DFT results

| Compound | Symmetry | System | Method | Remark | V/N [Å^3/atom] | measured |
|---|---|---|---|---|---|---|
| ordered CdS0.75Se0.25 | Cm, no. 8 | (001) biaxial strain, ε = -4.5% | Stillinger-Weber (force field) | - | 23.9 | - |
| GeYSbS4 | I-4m2, no. 119 | - | LDA | - | 22.0 | - |
| AgZn2InSe4 | Cm, no. 8 | - | MACE-MPA-0 (machine-learned potential) | - | 26.3 | - |
| Fe6CoPt | P4/mmm, no. 123 | (001) biaxial strain, ε = +0.5% | EAM (force field) | - | 11.5 | - |
| MnFe3 | Cmmm, no. 65 | - | r2SCAN | doubtful | 10.0 | - |
| Cd2SeSO8 | Pm, no. 6 | - | SevenNet-0 (machine-learned potential) | - | 13.7 | - |
| A15 Ti3Ir | - | (111) biaxial strain, ε = -3% | r2SCAN | - | 15.3 | unstrained Ti3Ir (Pm-3n): volume = 15.64 Å³/atom (diffraction) |
| ordered W0.5Mo0.5Se2 | P-6m2, no. 187 | - | GFN1-xTB (tight binding) | - | 19.3 | - |